Computed values

Al1 Cd1 Cu1 S3 (space group Cm) was studied in SevenNet-0 (machine-learned potential), where its volume equals 21.0 Å³/atom.
Within HSE06 hybrid DFT, Mo2RuIr5Al4 (space group I4/mmm) (-0.8% uniaxial strain along [100]) is found to have a volume of 13.6 Å³/atom.
S1 Se4 Sn1 Zn4 (space group R3m) was studied in HSE06 hybrid DFT, where its volume equals 24.7 Å³/atom.
Be1 N2 Pb1 (space group I-42d) was studied in r2SCAN meta-GGA, where its volume equals 11.9 Å³/atom.
GeS2 (space group P63mc) was studied in rVV10, where its volume equals 20.4 Å³/atom. Experimentally, GeS2 (I-42d) has a volume of 22.88 Å³/atom (diffraction).
Within DFT-LDA, LaNi2P2 (space group I4/mmm) (+1% biaxial strain in the (001) plane) is found to have a volume of 14.8 Å³/atom. When unstrained LaNi2P2 (I4/mmm) is measured, the volume is 15.47 Å³/atom (diffraction).
C2 Si2 V3 W1 (space group P3m1) was studied in MS-PBEl, where its volume equals 11.7 Å³/atom.
Within PET-MAD-S 1.6 (machine-learned potential), Ag1 As1 Cl6 K1 (space group C2) is found to have a volume of 29.1 Å³/atom.
Cs1 I3 Mg1 (space group P63/mmc) was studied in DFT-LDA, where its volume equals 36.3 Å³/atom.
Cs3 S2 Se2 Ta1 (space group Fmm2) was studied in MACE-MPA-0 (machine-learned potential), where its volume equals 39.8 Å³/atom.
Br1 Ca4 I1 N2 (space group R-3m) was studied in TM, where its volume equals 21.4 Å³/atom.
Within TM, Si1 Sn1 (space group Fmmm) (ε_biax = +1.6% in the (010) plane) is found to have a volume of 28.2 Å³/atom.
Cu2 Fe1 Pd1 (space group P4mm) (uniaxially strained by +2% along [100]) was studied in EAM (force field), where its volume equals 12.8 Å³/atom.
Cd1 Sn1 Sr1 Zn2 (space group Imm2) was studied in HSE06 hybrid DFT, where its volume equals 24.0 Å³/atom.
Ca2 Ge3 Ru4 Si1 Sr2 (space group I4mm) (ε_biax = +0.8% in the (001) plane) was studied in r²SCAN+SOC, where its volume equals 21.9 Å³/atom.
Within HSE06 hybrid DFT, Ag3 Pt1 (space group Pm-3m) is found to have a volume of 16.8 Å³/atom.
Cd1 Mg1 S1 Se1 (space group P3m1) was studied in GGA-PBEsol, where its volume equals 25.4 Å³/atom.
Au2 Si1 Te4 Zn1 (space group I-42m) was studied in optB88-vdW, where its volume equals 30.9 Å³/atom.
Within PET-OMat-S (machine-learned potential), Ba1 Cd1 Rh2 (space group R-3m) is found to have a volume of 26.5 Å³/atom.
full-Heusler FeCo2Ge was studied in r2SCAN meta-GGA, where its volume equals 11.6 Å³/atom.
Within HSE06 hybrid DFT, C1 Ge4 Si1 Sn2 (space group Fmm2) is found to have a volume of 21.8 Å³/atom.
In1 Pt2 Zn1 (space group Pmm2) (ε_biax = -0.5% in the (010) plane) was studied in MACE-MPA-0 (machine-learned potential), where its volume equals 16.4 Å³/atom.
Within PET-OMAD-S (machine-learned potential), Ga1 In1 Nb1 (space group Cmcm) is found to have a volume of 18.0 Å³/atom.
Within PET-OMat-S (machine-learned potential), B1 Rh1 (space group I4/mmm) is found to have a volume of 12.3 Å³/atom.
Within B3LYP, shirokshinite (KNaMg2Si4O10F2) is found to have a volume of 12.5 Å³/atom. As measured, it has a volume of 12.02 Å³/atom (diffraction).
Ac1 Br1 Mg1 Sn1 (space group R-3m) was studied in rVV10, where its volume equals 33.3 Å³/atom.
Within PET-OMAD-S (machine-learned potential), Co1 Cs2 F1 S2 (space group P-3m1) (uniaxially strained by +0.75% along [0001]) is found to have a volume of 21.1 Å³/atom.
Cu2 In1 Te4 Y1 (space group P2/m) was studied in PET-OMat-S (machine-learned potential), where its volume equals 28.4 Å³/atom.
In1 S2 Sb3 Se2 Te2 (space group Cm) was studied in PET-OMat-S+D3(BJ) (machine-learned potential), where its volume equals 26.6 Å³/atom.
Within r2SCAN meta-GGA, Al3 Ni2 Pd1 Rh3 Zn3 (space group Imm2) is found to have a volume of 12.9 Å³/atom.
S1 Se1 Te1 Zn3 (space group Imm2) was studied in DFT-LDA, where its volume equals 22.4 Å³/atom.
AsP3Te6 (space group Cm) was studied in HSE06+D3(BJ), where its volume equals 25.0 Å³/atom.